Crystal  Space group  Case  Functional  Remark  Computed lowest direct band-gap energy E_dir [eV]  lab value
MgCd2ZnSe4  Amm2  -3.6% uniaxial strain along [100], other dimensions held  PBE+D3(BJ)  -  1.060  -
cubic HgS  F-43m  fixed HgSe cell  B3LYP  -  0.541  HgS (F-43m): optical gap 0.54 eV (film, absorption edge from transmission and reflection)
orthorhombic YScO3  Pnma  -  r2SCAN  -  5.136  -
Cs2PtC2  P-3m1  -  PBE  -  1.262  -
tetragonal ZrHf3O8  P-4m2  -  optB88-vdW  -  4.164  -
SnGeN2  R3m  -  LDA  doubtful: it relaxed to a cell whose proportions differ from the given one's by over 8%  1.465  -
orthorhombic GeSi2O6  C222  -  HSE06@PBE  -  6.242  -
Cd6S5Se  P3m1  -  PBEsol  -  0.669  -
trigonal Zn2SSe  P3m1  -  GW (G₀W₀@PBEsol)  -  2.618  -
KLiNb2O6  R3  -  HSE06@PBE  -  5.990  -
cubic perovskite CsCdCl3  -  biaxially strained by +3% in the (001) plane, cell otherwise fixed  PBE0@PBE  -  4.233  unstrained CsCdCl3 (P63/mmc): optical gap 4.75 eV (optical absorption)
trigonal Sc2AlGaSb4  P3m1  -  PBEsol  -  0.552  -
orthorhombic Cd2ZnS2Se  Imm2  -  PBEsol  -  1.029  -
half-Heusler TiCoSb  F-43m  -  PBE  -  1.704  -
monoclinic GaAlO3  Cm  -  PBEsol  -  3.260  GaAlO3 (alloy, R-3c): band gap 6.45 eV (film, XPS energy-loss onset)
tetragonal ScTaO4  I41/a  sheared by +2.25% between the [110] and [001] axes  r2SCAN  -  4.570  -
trigonal WSeTe  P3m1  -  HSE06  -  1.072  -
tetragonal Sr2TiSnO6  P4/mmm  pressurized to 4 GPa  rev-vdW-DF2  -  3.114  -
Sb2S3  -  two-dimensional (2D) nanosheet, +2.25% in-plane biaxial strain  PBE  -  1.271  -
cubic GeSiO4  F-43m  -  GW (G₀W₀@PBE)  -  7.851  -
cubic KBaHfNbO6  F-43m  -  HSE06@PBE  -  4.316  -
tetragonal Bi2O2Se  I4/mmm  -0.8% axial strain in the [001] direction  PBEsol  -  1.421  -
tetragonal Mg3ZnO4  P4/mmm  -  HSE06@PBE  -  4.965  -
monoclinic Sn2SSe3  C2/m  (100)-plane biaxial strain: +2%  PBEsol+D3  -  0.317  -